Simulation summary

Calculations on monoclinic RhMn2S4 [C2/m, #12] with DFT-HSE06 yield a computed band gap E_g of 0.00 eV.
Calculations on CuMgO2 [I41/amd] with DFT-HSE06 yield a computed band gap E_g of 3.66 eV.
With DFT-r2SCAN, we obtain for monoclinic Co2Te5 [C2/c, #15] a computed band gap E_g of 0.00 eV.
Calculations on monoclinic Be2UBa2As4 [C2/m, #12] with DFT-HSE06 yield a computed band gap E_g of 0.00 eV.
With DFT-r2SCAN, we obtain for Hf3Rh2Sn3 [P-62m] a computed band gap E_g of 0.00 eV.
Calculations on Rb4B9S9 [P-1] with DFT-HSE06 yield a computed band gap E_g of 4.06 eV.
Calculations on monoclinic ZrKPS5 [C2/m, #12] with DFT-HSE06 yield a computed band gap E_g of 2.68 eV.
Calculations on Y2MgVO6 [R-3] with DFT-HSE06 yield a computed band gap E_g of 2.78 eV.
With DFT-HSE06, we obtain for rhombohedral GdHI [R-3m, #166] a computed band gap E_g of 0.00 eV.
Calculations on cubic AlIrVHf [F-43m, #216] with DFT-HSE06 yield a computed band gap E_g of 1.46 eV.
With DFT-HSE06, we obtain for orthorhombic CrK5Cl8 [Cmmm, #65] a computed band gap E_g of 4.27 eV.
With r2SCAN+rVV10, we obtain for tetragonal Li2Rb2SeS [P4mm, #99] a computed band gap E_g of 3.17 eV.
With DFT-HSE06, we obtain for Na8TiP4 [Fd-3m] a computed band gap E_g of 2.08 eV.
Calculations on monoclinic Cu5LiBr12 [C2/m, #12] with r2SCAN+rVV10 yield a computed band gap E_g of 0.15 eV.
With DFT-r2SCAN, we obtain for alpha-ThSi2-type LaSi2 [I41/amd, #141] a computed band gap E_g of 0.00 eV. Experiment gives LaSi2 (I41/amd) a band gap of 0 eV (a metal, no gap).
With DFT-r2SCAN, we obtain for monoclinic Al9Ni3Sc2 [C2/c, #15] a computed band gap E_g of 0.00 eV.